We ran DFT (r2SCAN) on As substituting for Sn in Ag2ZnSnS4 (I-42m) (1 in 4) and found that its computed E_LUMO − E_HOMO is 0.000 eV.
We ran hybrid DFT (HSE06) on a neutral Ba-site vacancy in Ba2AuIn4Ge3 (P-4m2, No. 115) (30 atoms per supercell, pure elements as reference) (remark: doubtful: it includes the strain energy of another functional's geometry) and found that its E_form is 2.83 eV.
When RuPtNi2(110) (P4/mmm, No. 123) (d_slab = 9.3 Å) is calculated with DFT (LDA) (remark: doubtful: it includes the strain energy of another functional's geometry), the γ_surf is 2.84 J/m2.
We ran DFT (r2SCAN) on Ca4Cd3CuO8 (I4/mmm, No. 139) and found that its formation enthalpy is -1.92 eV per atom.
When a neutral vanadium-site vacancy in Ca2VIr3 (P63/mmc, No. 194) (36-atom supercell) is calculated with optB88-vdW, the D(E) averaged from about 0.4 eV below to about 0.4 eV above E_F is 0.724 states/eV per atom.
When BaMg2Sn2 (P4/nmm, No. 129) is calculated with r²SCAN+rVV10, the volume is 29.0 Å³ per atom.
When Rb2ZrCl4Br2(101) (I4/m, No. 87) (d_slab = 11.9 Å) is calculated with hybrid DFT (HSE06), the computed lowest direct bandgap is 4.596 eV. As measured, bulk Rb2ZrCl4Br2 (alloy, Fm-3m) has an optical gap of 3.78 eV (optical band gap).
When In4AlAs2Sb3(100) (Imm2, No. 44) (d_slab = 8.9 Å) is calculated with hybrid DFT (HSE06), the E_vac − E_CBM is 3.68 eV.
We ran PET-OMat-S (machine-learned potential) on Y2ZrCo2 (Immm, No. 71) (remark: without LO-TO splitting) and found that its highest phonon wavenumber at q = 0 (without LO–TO splitting) is 199 cm⁻¹.
When Cu3AlGa2Te6 (P31m, No. 157) is calculated with DFT (r2SCAN), the volume is 27.6 Å³ per atom.
We ran DFT (r2SCAN) on HfZrCuSi4 (Cmcm, No. 63) and found that its volume is 15.8 Å³ per atom.
We ran DFT (PBEsol) on a neutral Ni-site vacancy (site 3 of 3) in Fe2Pt3Ni3 (Pmmm, No. 47) (32-atom supercell) and found that its D(E) averaged from about 0.4 eV below to about 0.4 eV above E_F is 0.952 states/eV per atom, its spin polarization around the Fermi energy is -47.09 %, its net spin magnetic moment per cell is 36.92 Bohr magnetons and its maximum spin magnetic moment on a single atom is 3.127 Bohr magnetons.